K4ICl7 (space group P1) by PBEsol+D3 -> theoretical band gap 2.07 eV
alpha-Bi2O5Se, -0.8% uniaxial strain along [001] by rVV10 -> theoretical band gap 2.67 eV
ordered Hf0.5Ti0.5O2 (space group No. 13) by hybrid DFT (HSE06) -> theoretical band gap 4.45 eV [measured: Hf0.5Ti0.5O2 (orthorhombic, Pbcn): optical gap = 3.42 eV (film, as deposited, indirect allowed transition, XPS Hf:Ti 0.48:0.52, optical absorption)]
CsAuPbTe2 (space group Cmme) by vdW-DF3-opt2 -> theoretical band gap 0.34 eV
In3GaP3As (space group Cm) by DSH -> theoretical band gap 1.20 eV
CoCuZr4 (space group No. 65) by hybrid DFT (HSE06) -> theoretical band gap 0.00 eV
Ti2PdAu3 (space group P4mm), on the lattice of Zr2PdAu3 by hybrid DFT (HSE06) -> theoretical band gap 0.00 eV
GeIn2MgO6 (space group No. 146) by AM05 -> theoretical band gap 2.06 eV
ordered Sn0.25Ge0.75O2 (space group No. 148) by hybrid DFT (HSE06) -> theoretical band gap 3.14 eV
CuLa2NiSb2 (space group No. 187) by DFT (r2SCAN) -> theoretical band gap 0.00 eV
Al2N3Sc (space group No. 44) by DD-RSH-CAM -> theoretical band gap 4.35 eV
Ni2Ru3 (space group No. 166), on the lattice of Ni2Cu3 by DFT (LDA) -> theoretical band gap 0.00 eV
Ge2PTi3Zr3 (space group No. 189) by r2SCAN+SOC -> theoretical band gap 0.00 eV
Br6Cs2Zr (space group No. 164) by DD-RSH-CAM -> theoretical band gap 5.40 eV [measured: Br6Cs2Zr (Fm-3m): optical gap = 3.76 eV (nanostructure, UV-visible absorption onset)]
Cl6GeNa2Sn (space group No. 146), -1.5% uniaxial strain along [1-100] by PBEsol+D3(BJ) -> theoretical band gap 3.60 eV
AlCuTe2 (space group No. 160) by hybrid DFT (HSE06) (remark: doubtful) -> theoretical band gap 0.27 eV [measured: AlCuTe2 (I-42d): band gap = 2.06 eV]
MgTiAuPd (space group F-43m) by TM -> theoretical band gap 0.00 eV
AlAs4AuGa2 (space group No. 121) by hybrid DFT (HSE06) -> theoretical band gap 0.00 eV
GeSe2 (space group I-42d), on the lattice of GeS2 by r2SCAN0 -> theoretical band gap 2.49 eV [measured: unstrained GeSe2 (amorphous): optical gap = 2.2 eV (optical absorption)]
scheelite-type CaO4Se by PBE0 -> theoretical band gap 6.38 eV
Ga5InSi2Sr4 (space group No. 44) by optB86b-vdW -> theoretical band gap 0.00 eV
MgSr2Zn (space group Fm-3m) by optB86b-vdW -> theoretical band gap 0.00 eV
Au2Bi2O2SSe (space group No. 99) by HISS -> theoretical band gap 1.06 eV
Li3YSc2S3Te3 (space group P31m), -1.6% biaxial strain in the (10-10) plane by vdW-DF3-opt2 -> theoretical band gap 1.13 eV
MgO2Sn (space group No. 107) by DD-r2SCANH -> theoretical band gap 3.95 eV
Cu2In2STe3 (space group No. 5) by DFT (r2SCAN) -> theoretical band gap 0.40 eV
Pb3Se3SnTe (space group No. 160) by r2SCAN+rVV10 -> theoretical band gap 0.40 eV
defect chalcopyrite CdGa2S4 by DFT-PBEsol -> theoretical band gap 2.16 eV [measured: band gap = 3.44 eV (defect chalcopyrite, 298 K)]
Cs2F5MoO (space group No. 107), -3.6% biaxial strain in the (001) plane by DFT (r2SCAN) -> theoretical band gap 1.57 eV
Ru2TiY (space group No. 123) by hybrid DFT (HSE06) -> theoretical band gap 0.00 eV
zinc-blende BeS (space group No. 216), -1.5% biaxial strain in the (111) plane, other dimensions held by QSGW -> theoretical band gap 4.85 eV [measured: unstrained BeS (F-43m): band gap = 5.5 eV]
SSe3TeZn5 (space group No. 160) by GW (G0W0@r2SCAN) -> theoretical band gap 1.63 eV